First-principles data

DFT (PBE) gives Sc6AlInN8 in P2/m (-1% uniaxial strain along [010]) a calculated smallest direct gap of 0.605 eV.
rev-vdW-DF2 predicts that TlI in Cmcm has a calculated smallest direct gap of 2.020 eV. In experiments on it, the band gap is 2.8 eV.
hybrid DFT (HSE06) gives Al3B5N8 in Amm2 (at 6 GPa) a calculated smallest direct gap of 4.122 eV.
DFT (PBEsol) predicts that KSnI2Br in Amm2 has a calculated smallest direct gap of 0.387 eV.
HSEsol gives anatase titania in No. 141 (-2% biaxial strain in the (100) plane) a calculated smallest direct gap of 3.965 eV. Measurements on unstrained TiO2 (anatase, I41/amd) find a smallest direct gap of 3.98 eV (experiment quoted from earlier work).
DFT (r2SCAN) predicts that magnesium cadmium sulfide (MgCdS2) in No. 156 has a calculated smallest direct gap of 2.433 eV.
DFT (LDA) gives Al4PSb2As in No. 25 (at 8 GPa) a calculated smallest direct gap of 0.492 eV.
PBEsol0 predicts that scandium aluminum gallium nitride (Sc4AlGaN6) in No. 12 (+2.4% biaxial strain in the (001) plane, other dimensions held) has a calculated smallest direct gap of 3.350 eV.
HSE06@PBE gives CdZnS2 in P3m1 (+4.5% biaxial strain in the (11-20) plane, other dimensions held) a calculated smallest direct gap of 1.965 eV.
DFT (PBEsol) gives PZT 50/50 (Pb2ZrTiO6) in No. 123 a calculated smallest direct gap of 2.182 eV.
HSE06@PBE predicts that LaZrNO2 in Pmma has a calculated smallest direct gap of 2.546 eV. In the lab, LaZrNO2 (Pnma) shows a band gap of 2.8 eV.
AM05 gives wurtzite zinc(II) oxide a calculated smallest direct gap of 0.840 eV. Measurements on ZnO (P63mc) find a band gap of 3.2 eV (300 K).